Formula & Symmetry & System & Theory & Volume per atom [Å3/atom] & experiment \\
\hline
ordered Mo$_{1.5}$W$_{1.5}$Si & R$\bar{3}$ & 2 + 2 superlattice & DFT-PBEsol & 14.5 & - \\
Fe2InS2 & I4/mmm & - & DFT-PBEsol & 16.4 & - \\
CaMg$_2$InO (calcium magnesium indium oxide) & P4/mmm & - & DFT-PBEsol & 18.4 & - \\
Rb2Cu2SSe & Amm2 & - & DFT-HSE06 & 32.6 & - \\
LaAlSe$_2$ (lanthanum aluminum selenide) & Pm & - & TPSSh & 24.6 & - \\
ordered Ba$_{0.5}$Sr$_{0.5}$CdBiH & P4mm & 1 + 1 superlattice & PBEsol+D3(BJ) & 22.4 & - \\
NaAgCdSeS & P3m1 & 1 + 1 superlattice & DFT-r2SCAN & 22.8 & - \\
ordered Ta$_{0.5}$Nb$_{0.5}$Co$_4$Cu & P$\bar{4}$m2 & 1 + 1 superlattice & MACE-MPA-0 (machine-learned potential) & 12.1 & - \\
Sr-Mg-Bi compound SrMgBi & I4/mmm & - & SOGGA & 30.2 & - \\
Li-Cu-In compound LiCu$_4$In & F$\bar{4}$3m & - & DFT-PBEsol & 13.7 & - \\
3R-NbSe2 & R3m & - & DFT (LDA) & 20.4 & volume = 21.62 Å³/atom (diffraction) \\
SrLiCuO2 & P-4m2 & 2 + 2 superlattice & DFT-r2SCAN & 14.2 & - \\